We ran GGA-PBEsol on Cd3MgS3Se (P3m1) (remark: doubtful) and found that its average lattice thermal conductivity at 300 K is 6.869 W m⁻¹ K⁻¹, its lattice thermal conductivity κL along c at 300 K is 4.660 W m⁻¹ K⁻¹ and its Tr(κL)/3 at 300 K with zero isotopic mass variance is 7.065 W m⁻¹ K⁻¹.
We ran PET-OMat-S+D3(BJ) (machine-learned potential) on tungstenite (WS2) (P63/mmc, #194) (under an applied pressure of 2 GPa) and found that its average lattice thermal conductivity at 300 K is 129.7 W m⁻¹ K⁻¹, its lattice thermal conductivity perpendicular to the c axis at 300 K is 191.6 W m⁻¹ K⁻¹, its lattice thermal conductivity κL along c at 300 K is 5.891 W m⁻¹ K⁻¹ and its Tr(κL)/3 at 300 K with zero isotopic mass variance is 182.8 W m⁻¹ K⁻¹. As measured, WS2 (P63/mmc) at ambient pressure has a thermal conductivity of 53 W/(m K) (bilayer), a thermal conductivity of 124 W/(m K) (in the basal plane, 295 K) and a thermal conductivity of 2.9 W/(m K) (along c, 295 K, frequency-domain thermoreflectance).
We ran PET-OMat-S+D3(BJ) (machine-learned potential) on GaAl2N3 (P4/nmm, #129) (-2.4% equibiaxial strain in (110)) and found that its average lattice thermal conductivity at 300 K is 25.78 W m⁻¹ K⁻¹, its lattice thermal conductivity perpendicular to the c axis at 300 K is 27.50 W m⁻¹ K⁻¹, its lattice thermal conductivity κL along c at 300 K is 22.34 W m⁻¹ K⁻¹ and its Tr(κL)/3 at 300 K with zero isotopic mass variance is 25.95 W m⁻¹ K⁻¹.
We ran PET-MAD-S 1.6+D3(BJ) (machine-learned potential) on Zn4SSe3 (P-43m, #215) (under an applied pressure of 6 GPa) and found that its average lattice thermal conductivity at 300 K is 18.95 W m⁻¹ K⁻¹ and its Tr(κL)/3 at 300 K with zero isotopic mass variance is 20.00 W m⁻¹ K⁻¹.
When BiGaO3 (Pmc21, #26) is calculated with r²SCAN, the average lattice thermal conductivity at 300 K is 3.329 W m⁻¹ K⁻¹ and the Tr(κL)/3 at 300 K with zero isotopic mass variance is 3.331 W m⁻¹ K⁻¹.
We ran PET-OMat-S+D3(BJ) (machine-learned potential) on zinc-blende CdSe (F-43m) and found that its average lattice thermal conductivity at 300 K is 8.756 W m⁻¹ K⁻¹ and its Tr(κL)/3 at 300 K with zero isotopic mass variance is 9.072 W m⁻¹ K⁻¹. As measured, CdSe (P63mc) has a thermal conductivity of 0.063 W/(cm K) (300 K).
We ran GGA-PBEsol on Hg3S2Se (Imm2, #44) (remark: doubtful: two programs disagree under PBEsol) and found that its average lattice thermal conductivity at 300 K is 1.039 W m⁻¹ K⁻¹ and its Tr(κL)/3 at 300 K with zero isotopic mass variance is 1.042 W m⁻¹ K⁻¹.
When SrBrCl (P4/nmm, #129) (m/n superlattice, m = 1, n = 1) is calculated with PET-MAD-S 1.6 (machine-learned potential), the average lattice thermal conductivity at 300 K is 1.569 W m⁻¹ K⁻¹, the lattice thermal conductivity perpendicular to the c axis at 300 K is 1.647 W m⁻¹ K⁻¹, the lattice thermal conductivity κL along c at 300 K is 1.412 W m⁻¹ K⁻¹ and the Tr(κL)/3 at 300 K with zero isotopic mass variance is 1.572 W m⁻¹ K⁻¹.